Calculated properties

r2SCAN+D3(BJ) run on titanium niobium sulfide (TiNbS) (P4/nmm, #129) finished: average volume per atom = 16.4 Å3/atom
PET-OMAD-S (machine-learned potential) run on YNi2Si2 (I4/mmm), -2% biaxial strain in the (110) plane finished: average volume per atom = 14.3 Å3/atom [observed: unstrained YNi2Si2 (I4/mmm): volume 14.97 Å³/atom (diffraction)]
LDA run on Co2ZrGe2 (I4/mmm), -1.6% biaxial strain in the (110) plane finished: average volume per atom = 13.5 Å3/atom
AM05 run on RhPdO2 (R-3m) finished: average volume per atom = 11.8 Å3/atom
r²SCAN run on intermetallic Pt3Mg (Pm-3m, #221) finished: average volume per atom = 15.2 Å3/atom [observed: Pt3Mg (P4/mmm): volume 14.00 Å³/atom (diffraction)]
r2SCAN+SOC run on intermetallic Nb8Pd (I4/mmm, #139) finished: average volume per atom = 17.7 Å3/atom
PBEsol run on CdAlSiN3 (P21) finished: average volume per atom = 11.3 Å3/atom
PET-OMat-S (machine-learned potential) run on PbSi6C (P3m1, #156) finished: average volume per atom = 18.9 Å3/atom